DFT results

tetragonal GaAl4As4Sb in I-4m2 by DFT-LDA => cell volume per atom 24 Å^3/atom
Ga2Se2Te in I41md, +1% uniaxial strain along [001] by r2SCAN meta-GGA => a-axis length 7.331 angstrom, c 10.93 angstrom, density 4.805 g/cc, average nearest-neighbor distance 2.458 angstrom, d_min(Se–first shell) 2.430 angstrom, longest Se–neighbour distance in the first coordination sphere 2.476 angstrom [measured: unstrained Ga2Se2Te (I41md): a = 7.261, c = 10.72 Å (diffraction)]
tetragonal FeCo4Zn3 in P4/mmm by r2SCAN meta-GGA (remark: doubtful) => B0 153 GPa
tetragonal InGaAl2N4 in I-42m, (001)-plane biaxial strain: +2.4%, cell clamped out of plane by GW (G₀W₀@r2SCAN) => calculated VBM–CBM gap 3.0 eV
tetragonal potassium tellurate in I-42m by r2SCAN meta-GGA => cell volume per atom 26 Å^3/atom [measured: K2TeO4 (Pnma): volume = 18.52 Å³/atom (diffraction)]
Pt3Se4Te2 in P3m1 by r2SCAN+D3(BJ) => a-axis length 3.850 angstrom, c 15.35 angstrom, density 9.742 g/cc, average nearest-neighbor distance 2.574 angstrom, d_min(Se–first shell) 2.542 angstrom, longest Se–neighbour distance in the first coordination sphere 2.568 angstrom
orthorhombic Cd4SeTe3 in Amm2 by HSE06 hybrid DFT => calculated minimum direct band gap 1.219 eV
InAl3BiAs3 in Pm by r2SCAN meta-GGA => density 4.967 g/cc, average nearest-neighbor distance 2.512 angstrom, a-axis length 6.920 angstrom, b-axis length 4.187 angstrom, c 7.263 angstrom, β (conventional cell) 90.02 degrees
tetragonal Hf2TiNi in P4mm by WC => calculated VBM–CBM gap 0.0 eV
Cd2MnS3 in P63mc by r2SCANh (remark: not the ground state) => calculated VBM–CBM gap 1.9 eV
tetragonal NbCu2 in I4/mmm, using the NbNi2 cell parameters by BLYP (remark: without LO-TO splitting) => highest phonon wavenumber at q = 0 (without LO–TO splitting) 268 cm^-1
tetragonal Fe2CoPtNi2 in P4mm, -0.8% (110) biaxial strain by HISS (remark: doubtful: it relaxed to a cell whose proportions differ from the given one's by over 8%) => DOS near EF (about ±0.2 eV) 0.264 states/eV per atom, spin polarisation near the Fermi level -18.78 %, maximum spin magnetic moment on a single atom 3.443 μB, strain-induced change in total energy -37.37 meV per atom, direction-averaged in-plane stress σip (positive for tension) 0.826 GPa